Simulation summary

Q: What does HSEsol give for cubic Cm$_3$CdO$_4$ (Pm$\bar{3}$m, no. 221) (remark: not the ground state)?
A: The maximum spin magnetic moment on a single atom is 6.563 μ_B and the mixing energy relative to CmO and CdO in the Fm$\bar{3}$m structure is 5.727 meV per atom.

Task: estimate the r2SCAN+rVV10 result for Sr2MnGe2O7 (P-421m).
Answer: maximum spin magnetic moment on a single atom 4.185 μ_B
Experiment gives it an ordered moment of 3.99 μB (for Mn, 2.5 K, neutron powder diffraction).